{"compound": "hexagonal lithium manganese borate", "system": "double counting: following, kelvin: 600", "method": "PBEsol+DMFT at 600 K, paramagnetic", "paramagnetic bandgap Eg calculated with DMFT [eV]": 4.6, "DMFT long-time local moment along one axis in the paramagnetic state, maximum over sites [μ_B]": 4.8, "max. local √⟨m_z²⟩ (DMFT) [μ_B]": 4.86}
{"compound": "Rh3Ga", "space_group": "Pm-3m", "method": "DFT-r2SCAN", "shear modulus G [GPa]": 62, "tensile modulus [GPa]": 172}
{"compound": "molybdenum trioxide (MoO3)", "space_group": "P1, triclinic", "method": "r2SCAN+rVV10", "net spin moment [μB/atom]": 0.00}
{"compound": "PtO2H", "space_group": "Pmn21, orthorhombic", "method": "DFT-HSE06", "V/N [Å^3/atom]": 9.6}
{"compound": "Pb9Cs4", "space_group": "I4mm, tetragonal", "method": "r2SCAN with spin-orbit coupling", "valence-band-edge spin splitting calculated with r²SCAN [meV]": 52, "r2SCAN Rashba coefficient αR at the valence band maximum [eV Å]": 0.58, "uniaxial share of the spin texture around the valence band maximum, calculated with r2SCAN [%]": 50, "overall uniaxial spin fraction at the valence band maximum in r²SCAN [%]": 50, "spin splitting at the bottom of the conduction band with the r2SCAN meta-GGA [meV]": 127}
{"compound": "NbAgRb2S4", "space_group": "Fddd, orthorhombic", "method": "r2SCAN+rVV10", "theoretical density [g/cm3]": 3.59, "energy above the convex hull of competing phases [meV per atom]": 24, "crystal binding energy relative to isolated atoms [eV atom⁻¹]": 4.15}
{"compound": "ordered Ba0.5Sr0.5I2", "space_group": "P4/mmm, tetragonal", "method": "G₀W₀@r2SCAN (with r2SCAN's spin-orbit coupling added)", "calculated G0W0+SOC direct band gap [eV]": 5.13, "calculated difference between the direct and fundamental band gaps (G0W0+SOC) [eV]": 0.00}
{"compound": "AuCs3F6", "space_group": "I4/m, tetragonal", "method": "DFT-HSE06", "calculated lowest direct bandgap [eV]": 3.33}
{"compound": "trivanadium tetrasulfide (V3S4)", "space_group": "C2/m, monoclinic", "method": "r2SCAN+rVV10", "theoretical density [g/cm3]": 4.07, "energy above the convex hull of competing phases [meV per atom]": -40, "crystal binding energy relative to isolated atoms [eV atom⁻¹]": 5.20, "N(EF) [per eV per atom]": 0.07}
{"compound": "ordered NaI0.5Cl0.5", "space_group": "P3m1, trigonal", "method": "DFT-r2SCAN", "net spin moment [μB/atom]": 0.00}
{"compound": "CrKCs2Cl6", "space_group": "Fm-3m, cubic", "method": "r2SCAN+U", "remark": "the magnetic order is undecided", "net spin moment [μB/atom]": 0.00}
{"compound": "LuLiTe2", "space_group": "P-3m1, trigonal", "method": "DFT-HSE06", "V/N [Å^3/atom]": 27.7}
{"compound": "HgAs2", "space_group": "Pna21, orthorhombic", "method": "DFT-HSE06", "calculated energy gap [eV]": 0.99}
{"compound": "PdMnF4", "space_group": "I-4m2, tetragonal", "method": "r2SCAN+U", "calculated lowest direct bandgap [eV]": 1.99}
{"compound": "W4P", "space_group": "P-4m2", "method": "DFT-r2SCAN", "V/N [Å^3/atom]": 15.3}
{"compound": "Hg3Tl2S4", "space_group": "P1, triclinic", "method": "r2SCAN with spin-orbit coupling", "valence-band-edge spin splitting calculated with r²SCAN [meV]": 50, "spin splitting at the bottom of the conduction band with the r2SCAN meta-GGA [meV]": 324, "ΔE_valley (VBM, r2SCAN) [meV]": 50}
{"compound": "CrWP2", "space_group": "P63/mmc, hexagonal", "method": "DFT-r2SCAN", "bulk elastic modulus [GPa]": 141}
{"compound": "PdRb2Sb2", "space_group": "Cmcm, orthorhombic", "method": "DFT-HSE06", "calculated energy gap [eV]": 1.30}
{"compound": "Ta2BiLuO8", "space_group": "I-4, tetragonal", "method": "DFT-r2SCAN", "calculated energy gap [eV]": 3.85}
{"compound": "potassium sulfite (K2SO3)", "space_group": "P-3m1, trigonal", "method": "DFT-HSE06", "calculated energy gap [eV]": 6.38}
{"compound": "SnZnTl2Se4", "space_group": "I-42m, tetragonal", "method": "r2SCAN+rVV10", "net spin moment [μB/atom]": 0.00}
{"compound": "ThPb2O4", "space_group": "I4/mmm, tetragonal", "method": "DFT-HSE06", "calculated lowest direct bandgap [eV]": 2.89}
{"compound": "Au2MgCl4", "space_group": "C2/m, monoclinic", "method": "DFT-HSE06", "calculated lowest direct bandgap [eV]": 3.49}
{"compound": "AlNiZr", "space_group": "P-62m, hexagonal", "method": "DFT-PBE", "shear modulus G [GPa]": 70, "tensile modulus [GPa]": 180}
{"compound": "2H-barium cobaltite", "space_group": "P63/mmc, hexagonal", "method": "DFT-r2SCAN", "V/N [Å^3/atom]": 13.0, "experiment": "BaCoO3 (P-6m2): volume 13.11 Å³/atom (diffraction)"}
{"compound": "HBr2", "space_group": "P21/c, monoclinic", "method": "DFT-HSE06", "calculated energy gap [eV]": 3.13}
{"compound": "LiVH2", "space_group": "C2/m", "method": "DFT-r2SCAN", "enthalpy of formation [eV atom⁻¹]": -0.27}
{"compound": "InAlSe2", "space_group": "I4/mcm", "method": "r2SCAN+rVV10", "remark": "the crystal is unstable", "energy to release solid Se [eV per Se atom]": 1.57}
{"compound": "LiTl3Cl6", "space_group": "Fm-3m", "method": "rev-vdW-DF2", "V/N [Å^3/atom]": 26.4}
{"compound": "Ir3La2Si2", "space_group": "Amm2, orthorhombic", "method": "DFT-PBE", "shear modulus G [GPa]": 42.8}
{"compound": "quaternary Heusler AlCoFeTa", "method": "DFT-r2SCAN", "net spin moment [μB/atom]": 0.00}
{"compound": "beta-mercury peroxide", "method": "r2SCAN+rVV10", "shear modulus G [GPa]": 13, "tensile modulus [GPa]": 36}